DFT results

* LiPF6 (P-31c): r²SCAN volume 10 Å³ per atom
* Na2O2 (P-62m): HSE06 volume 12 Å³ per atom; vs experiment: volume 12.40 Å³/atom (diffraction)
* CsCuWS4 (I-4): r²SCAN+rVV10 volume 26 Å³ per atom
* Nb2CBi2 (R-3m): r²SCAN+rVV10 volume 21 Å³ per atom